Zr4C3N (Pm-3m) by r2SCAN -> formation energy -1.3 eV per atom
cubic Mo3Pt (Pm-3m) by MACE-MPA-0 (machine-learned potential) -> lowest optical phonon at the zone centre (negative if imaginary) 89.64 cm⁻¹
monoclinic CsNiAs2Te7 (C2) by PBE -> density 5.155 g/cm³, mean distance to the nearest neighbour 2.776 Å, lattice constant a 11.03 Å, lattice constant b 10.07 Å, lattice constant c 7.363 Å, β of the conventional cell 103.5 °
rock-salt LuTe (Fm-3m) by PET-OMAD-S (machine-learned potential) -> volume 27 Å³ per atom [expt.: volume 26.48 Å³/atom (diffraction)]
ThZn2 (P6/mmm), +1.2% shear strain between [1-100] and [11-20] by rev-vdW-DF2 (remark: doubtful) -> mean Fermi velocity 3.271 10⁵ m/s
trigonal Ru3Co6Ni5 (P3m1) by SevenNet-0 (machine-learned potential) -> shear modulus (Hill average) 55.30 GPa, Young's modulus (Hill average) 153.0 GPa, elastic constant C11 299.5 GPa, elastic constant C12 211.9 GPa, elastic constant C13 157.6 GPa, elastic constant C33 324.4 GPa
rhombohedral YInFe2O6 (R32) by PBEsol -> density of states within about 0.2 eV of the Fermi level 0.612 states/eV per atom, spin polarisation near the Fermi level -55.50 %, largest spin moment on one atom 2.438 μB
Sr2HfRuO6 (C2/m), +2% biaxial strain in the (001) plane, other dimensions held by PBE -> mean distance to the nearest neighbour 2.152 Å, shortest distance from Sr to its first shell of neighbours 2.625 Å, longest distance from Sr to its first shell of neighbours 3.150 Å
trigonal Ge3C2S2 (P3), +1% biaxial strain in the (0001) plane by PBEsol -> density of states within about 0.4 eV of the Fermi level 0.192 states/eV per atom, energy relative to the unstrained cell 0.264 meV/atom, mean in-plane stress, positive in tension 0.554 GPa
cubic Li2AgBi (Fm-3m) by PBEsol -> density of states within about 0.2 eV of the Fermi level 0.316 states/eV per atom, mean Fermi velocity 7.313 10⁵ m/s
wurtzite AlN (P63mc) by PBE+D3(BJ) -> calculated band gap 4.3 eV [expt.: band gap 6.2 eV (2H, 300 K)]
Ga2AlP3 (P3m1) by B3LYP -> calculated band gap 3.0 eV
tetragonal RbAgO (I4/mmm) by r2SCAN -> lattice constant a 10.05 Å, lattice constant c 5.802 Å, density 4.748 g/cm³, mean distance to the nearest neighbour 2.310 Å, shortest distance from O to its first shell of neighbours 2.052 Å, longest distance from O to its first shell of neighbours 2.052 Å [expt.: a = 10.025, c = 5.67 Å]
Sn2Ge5Si (R3m) by r2SCAN -> density of states within about 0.2 eV of the Fermi level 0.028 states/eV per atom
trigonal Cd2ZnSe3 (P3m1) by PBE+D3 -> volume 27 Å³ per atom
tetragonal SrFeO2 (P4/mmm), spins alternating (001) planes by LDA -> volume 12 Å³ per atom [expt.: SrFeO2 (P4/mmm): volume 13.84 Å³/atom (diffraction)]